PET-OMat-S (machine-learned potential) gives tetragonal Fe5Sn (space group P4/mmm) a bulk modulus of 83 GPa.
LDA predicts that cubic CrH6Rb3 (space group Fm-3m) has a shear modulus (Hill average) of 17.57 GPa, a Young's modulus (Hill average) of 43.85 GPa, an elastic constant C11 of 62.20 GPa, an elastic constant C12 of 12.39 GPa, an elastic constant C44 of 13.86 GPa and a largest spin moment on one atom of 2.587 μB.
EV93 predicts that cubic CmO2 (space group Fm-3m) (-1.5% biaxial strain in the (111) plane, other dimensions held) has a largest spin moment on one atom of 6.262 μB.
PBEsol+SOC gives tetragonal GePt2SiSr (space group I4mm) a density of states within about 0.2 eV of the Fermi level of 0.534 states/eV per atom.
HSE06 gives stannite Cu2ZnSiTe4 (space group I-42m) (+3% uniaxial strain along [110], other dimensions held) a calculated smallest direct gap of 0.972 eV. As measured, unstrained Cu2ZnSiTe4 (tetragonal, I-42m) has a band gap of 1.47 eV.
r2SCAN+rVV10 gives monoclinic MoNbS6W (space group Cm) (on the lattice of NbWMoSe6) a density of states within about 0.2 eV of the Fermi level of 0.243 states/eV per atom.
PBEsol gives cubic Cu4NiPt3Sc4Sn4 (space group P-43m) (+3% biaxial strain in the (001) plane, other dimensions held) a density of states within about 0.4 eV of the Fermi level of 0.388 states/eV per atom and a mean in-plane stress, positive in tension of 7.009 GPa.
SevenNet-l3i5 (machine-learned potential) predicts that orthorhombic Fe5MnPt6 (space group Immm) (remark: not the ground state) has an energy of formation of -0.23 eV/atom.
vdW-DF-cx predicts that orthorhombic Cr2Hf3In3 (space group Immm) (no spin) has a density of states within about 0.4 eV of the Fermi level of 1.098 states/eV per atom.
HISS predicts that Pt3Ni4Cu (space group I4/mmm) (at 5 GPa) has a net moment of 0.51 μB/atom.
PET-MAD-S 1.6 (machine-learned potential) gives AgPd2Zn (space group P4/mmm) (started as P4/mmm) a bulk modulus of 124 GPa.
r2SCAN gives defect chalcopyrite CoGa2S4 (spins up-up-down) a net moment of 0.14 μB/atom.
PBEsol predicts that orthorhombic Ca3LaS4 (space group Cmmm) has an energy of formation of -2.18 eV/atom.
PET-OMat-S (machine-learned potential) gives orthorhombic AsCoS (space group Pca21) a volume of 14.5 Å³/atom. Experiment gives it a volume of 14.49 Å³/atom (diffraction).
r2SCAN gives hexagonal AlC2Nb4Zn (space group P-6m2) a reflectance at 589 nm of 42.50 %, a refractive index at 589 nm of 3.075, an extinction coefficient at 589 nm of 2.188, a refractive index at 193 nm of 2.240 and an extinction coefficient at 193 nm of 2.218.
PBEsol predicts that monoclinic AsBiP4Sc6 (space group C2/m) (on the lattice of Y6AsP4Bi) has a calculated band gap of 0.00 eV.
AM05 gives monoclinic AsS5W (space group C2/c) (on the lattice of WPS5) a density of states within about 0.4 eV of the Fermi level of 0.392 states/eV per atom.
r2SCAN gives cubic Pt (space group Fm-3m) (-3.6% uniaxial strain along [001], other dimensions held) a density of states within about 0.2 eV of the Fermi level of 1.656 states/eV per atom, a mean Fermi velocity of 4.509 10⁵ m/s, an energy relative to the unstrained cell of 20.87 meV/atom and a uniaxial stress, positive in tension of -13.13 GPa.
MACE-MPA-0 (machine-learned potential) predicts that rhombohedral Lu4O14PbSn3 (space group R-3m) has a shear modulus (Hill average) of 97.23 GPa, a Young's modulus (Hill average) of 248.7 GPa, an elastic constant C11 of 329.8 GPa, an elastic constant C12 of 128.5 GPa, an elastic constant C13 of 128.0 GPa and an elastic constant C33 of 265.9 GPa.
MACE-MPA-0 (machine-learned potential) gives orthorhombic BaO5Ti2 (space group Pnma) (-0.75% biaxial strain in the (100) plane) a volume of 14.9 Å³/atom. In experiments on unstrained BaO5Ti2 (C2), the volume is 12.70 Å³/atom (293 K, diffraction).
PET-OMAD-S (machine-learned potential) gives Sr2Pd2Ag (space group C2/c) a shear modulus (Hill average) of 22.88 GPa, a Young's modulus (Hill average) of 60.39 GPa, an energy relative to the Immm structure of 10.29 meV/atom, a Poisson's ratio (Hill average) of 0.320, a longitudinal speed of sound in a polycrystal of 3.510 km/s and a transverse speed of sound in a polycrystal of 1.807 km/s.
PBEsol+DMFT predicts that hexagonal STi (space group P-6m2) (+1.6% biaxial strain in the (11-20) plane) has a largest lasting moment of a d shell in the paramagnet of 0.016 μB, a largest instantaneous moment of a d shell of 1.581 μB and a mass enhancement of the quasiparticles of 1.200.
QSGW predicts that InGaPSb (space group P3m1) has a calculated smallest direct gap of 0.817 eV.
MACE-MPA-0 (machine-learned potential) predicts that monoclinic Al15Hf5La3O37 (space group Cc) has a shear modulus (Hill average) of 63.27 GPa, a Young's modulus (Hill average) of 162.5 GPa, a Poisson's ratio (Hill average) of 0.284, a longitudinal speed of sound in a polycrystal of 6.103 km/s, a transverse speed of sound in a polycrystal of 3.351 km/s and an elastic Debye temperature of 495.2 K.